Formula; Space group; Case; experimental value; Theory; Remark; Volume per atom [A^3/atom]
monoclinic NbLaBa₂O₆; #12; -2% uniaxial strain along [100]; unstrained NbLaBa2O6 (C2/m): volume 15.61 Å³/atom (300 K, diffraction); GGA-PBEsol; -; 15.7
monoclinic La₄NAsSb₂; #10; -; -; HISS+SOC; -; 29.2
D022 Pd₃V; #139; -; volume 14.34 Å³/atom (diffraction); HSE06; doubtful: the run may have ended in a false, metastable or unconverged electronic or spin state; 14.5
YNiHgSn2; I-4m2; -; -; optB86b-vdW; -; 22.4
tetragonal PtIr; #129; -; -; HSE06; -; 14.6
orthorhombic AlGa₄P₄As; #44; +0.8% biaxial strain in the (010) plane; -; r²SCAN; -; 21.0
cubic Pb₂CsFrF₆; #225; -; -; r²SCAN; -; 22.7
tetragonal ZnAuTa₂; #123; -; -; LDA; -; 15.6
Pt4GeSi; P4/mmm; -; -; HSE06; -; 15.9
cubic HgZn₃S₄; #215; -; -; Stillinger-Weber (force field); -; 21.2
monoclinic Mg₁₀ZrHf; #12; -; -; GGA-PBEsol; -; 21.8
tetragonal Mg₂NaKAs₂; #99; -; -; GGA-PBEsol; -; 24.7
rhombohedral Pb₃HgSe₃Te; #160; -; -; PET-OMAD-S (machine-learned potential); -; 30.5
monoclinic SbS₂; #12; +1% biaxial strain in the (001) plane; -; HSE06+D3(BJ); -; 21.9
tetragonal CdHgC₄N₄S₄; #82; +1.5% uniaxial strain along [100]; -; r²SCAN; -; 20.5
cooperite (PtS); -; -0.5% uniaxial strain along [100]; unstrained PtS (P42/mmc): volume 18.36 Å³/atom (diffraction); GFN1-xTB (tight binding); -; 18.6
rhombohedral Ni₃CoPdPt; #160; -; -; EAM (force field); -; 12.2
zinc-blende CdSe; F-43m; -1.5% uniaxial strain along [111]; unstrained CdSe (P63mc): volume 28.05 Å³/atom (diffraction); r²SCAN; -; 28.7
Zn3Cd; Pm-3m; -; -; MS-B86bl; -; 16.6
tetragonal Mg₅SeTe₄; #119; -1% biaxial strain in the (001) plane; -; GGA-PBEsol; -; 31.6
orthorhombic B₃NP₂; #44; +1.5% uniaxial strain along [010]; -; PET-MAD-S 1.6 (machine-learned potential); -; 9.7
orthorhombic Ga₃InNP₂As; #25; +3% biaxial strain in the (001) plane; -; LDA; -; 19.5
TaNbTi2C3; R3m; -; -; PET-MAD-S 1.6 (machine-learned potential); -; 12.0
orthorhombic AlIn₂BAs₄; #38; +0.75% biaxial strain in the (001) plane; -; r²SCAN; -; 23.2
V3W5; Im-3m; -; -; r2SCAN+rVV10; -; 14.7
trigonal Ga₃PAs₂; #156; +0.5% uniaxial strain along [0001]; -; r²SCAN; -; 22.0
tetragonal InNaRb₂F₆; #87; -; -; PET-MAD-S 1.6 (machine-learned potential); doubtful; 16.2
triclinic CuCs₃F₆; #2; at 2 GPa; -; HSE06; -; 19.8
monoclinic Ta₂NbC₃; #12; -; -; r2SCAN+SOC; -; 11.1
VWRuC; P-6m2; -; -; HSE06; -; 11.9
monoclinic InAl₂BNP₃; #8; -; -; r²SCAN; -; 16.8
tetragonal HgAg₂O₄; #88; -; -; r²SCAN; -; 12.8